BeFeMnTi (F-43m) by r2SCAN meta-GGA -> largest atomic magnetic moment 2.91 μB, magnetization 0.75 T, absolute value of the spin polarization at E$_{F}$ 75 %, E(lowest non-FM order) − E(FM) 114 meV per magnetic atom
MnFeSi2 (P21) by r2SCAN meta-GGA -> largest atomic magnetic moment 2.11 μB
fct PtCo by r2SCAN meta-GGA -> largest atomic magnetic moment 2.21 μB, magnetization 1.07 T, absolute value of the spin polarization at E$_{F}$ 58 %, E(lowest non-FM order) − E(FM) 25 meV per magnetic atom [experiment: ordered moment 1.7 μB (for Co, on a powder), net moment 1.2 μB/atom]
Mg2CoH6 (P42/mnm) by r2SCAN meta-GGA -> largest atomic magnetic moment 0.77 μB, magnetization 0.15 T, absolute value of the spin polarization at E$_{F}$ 100 %, E(lowest non-FM order) − E(FM) 20 meV per magnetic atom
SnMnGeO$_{6}$ (P312) by r2SCAN+U -> largest atomic magnetic moment 2.56 μB, magnetization 0.00 T, E(lowest non-FM order) − E(FM) -3 meV per magnetic atom
InMoO3 (R-3) by r2SCAN+U -> largest atomic magnetic moment 1.78 μB, magnetization 0.00 T, E(lowest non-FM order) − E(FM) -99 meV per magnetic atom
Ru$_{2}$Ta$_{3}$ (P4/nmm) by r2SCAN meta-GGA (remark: the magnetic order is undecided) -> largest atomic magnetic moment 0.41 μB, magnetization 0.05 T, absolute value of the spin polarization at E$_{F}$ 37 %, E(lowest non-FM order) − E(FM) 1 meV per magnetic atom
Ir$_{3}$CuO$_{8}$ (Cmmm) by r2SCAN meta-GGA -> largest atomic magnetic moment 0.78 μB, magnetization 0.00 T, absolute value of the spin polarization at E$_{F}$ 0.00 %, E(lowest non-FM order) − E(FM) -29.7 meV per magnetic atom
Fe$_{2}$Mo$_{2}$V$_{2}$Si$_{5}$ (Ibam) by r2SCAN meta-GGA -> largest atomic magnetic moment 2.20 μB, magnetization 0.00 T, absolute value of the spin polarization at E$_{F}$ 0.00 %, E(lowest non-FM order) − E(FM) -45 meV per magnetic atom
Pd$_{3}$Co$_{2}$ (R-3m) by r2SCAN meta-GGA -> largest atomic magnetic moment 2.11 μB, magnetization 0.83 T, absolute value of the spin polarization at E$_{F}$ 66 %, E(lowest non-FM order) − E(FM) 7 meV per magnetic atom
V$_{2}$TaO$_{4}$F$_{2}$ (P4$_{2}$/mnm) by r2SCAN meta-GGA -> largest atomic magnetic moment 1.84 μB, magnetization 0.57 T, E(lowest non-FM order) − E(FM) 20 meV per magnetic atom
BaMn3 (P63/mmc) by r2SCAN meta-GGA -> largest atomic magnetic moment 3.94 μB, magnetization 0.00 T, absolute value of the spin polarization at E$_{F}$ 0.00 %, E(lowest non-FM order) − E(FM) -139 meV per magnetic atom
Cr$_{11}$Rb$_{8}$Cs$_{2}$Te$_{16}$ (Cm) by r2SCAN meta-GGA -> largest atomic magnetic moment 3.65 μB, magnetization 0.03 T, E(lowest non-FM order) − E(FM) -46 meV per magnetic atom
CoRh2O4 (Fd-3m) by r2SCAN meta-GGA -> largest atomic magnetic moment 2.38 μB, magnetization 0.00 T, E(lowest non-FM order) − E(FM) -10 meV per magnetic atom [experiment: ordered moment 3.11 μB (cubic spinel, for Co, 4 K, neutron powder diffraction)]
RuMo$_{2}$ (I4/mmm) by r2SCAN meta-GGA (remark: the magnetic order is undecided) -> largest atomic magnetic moment 0.28 μB, magnetization 0.00 T, absolute value of the spin polarization at E$_{F}$ 0.00 %, E(lowest non-FM order) − E(FM) -3 meV per magnetic atom
CoZrGe (P-62m) by r2SCAN meta-GGA -> largest atomic magnetic moment 1.40 μB, magnetization 0.00 T, absolute value of the spin polarization at E$_{F}$ 0.00 %, E(lowest non-FM order) − E(FM) -41 meV per magnetic atom
NiGeO$_{3}$ (R-3) by r2SCAN+U+rVV10 -> largest atomic magnetic moment 1.69 μB, magnetization 0.00 T, E(lowest non-FM order) − E(FM) -3 meV per magnetic atom
VMnO$_{3}$-II by r2SCAN+U -> largest atomic magnetic moment 4.14 μB, magnetization 0.00 T, E(lowest non-FM order) − E(FM) -10 meV per magnetic atom
Sn$_{4}$Cu$_{2}$Fe$_{6}$Ho$_{3}$ (P6$_{3}$mc) by DFT (PBEsol) (remark: 4f moments left out) -> largest atomic magnetic moment 2.09 μB, magnetization 0.00 T, absolute value of the spin polarization at E$_{F}$ 0.00 %, E(lowest non-FM order) − E(FM) -7 meV per magnetic atom
MoNb$_{2}$C$_{2}$Cl$_{2}$ (R-3m) by r2SCAN+rVV10 (remark: the magnetic order is undecided) -> largest atomic magnetic moment 0.42 μB, magnetization 0.04 T, absolute value of the spin polarization at E$_{F}$ 9 %, E(lowest non-FM order) − E(FM) 0.0 meV per magnetic atom
Ti$_{2}$BeO$_{3}$ (P-62m) by r2SCAN+U (remark: the magnetic order is undecided) -> largest atomic magnetic moment 1.10 μB, magnetization 0.00 T
beta-MnB by r2SCAN meta-GGA -> largest atomic magnetic moment 2.15 μB, magnetization 1.46 T, absolute value of the spin polarization at E$_{F}$ 28 %, E(lowest non-FM order) − E(FM) 114 meV per magnetic atom [experiment: saturation moment per atom 0.96 μB (0 K)]
Sc$_{3}$Y (Cmcm) by r2SCAN meta-GGA -> largest atomic magnetic moment 0.50 μB, magnetization 0.00 T, absolute value of the spin polarization at E$_{F}$ 0.00 %, E(lowest non-FM order) − E(FM) -8 meV per magnetic atom
Al$_{3}$MnSb$_{3}$Se (R3m) by HSE06 hybrid DFT -> largest atomic magnetic moment 4.47 μB, E(lowest non-FM order) − E(FM) -24 meV per magnetic atom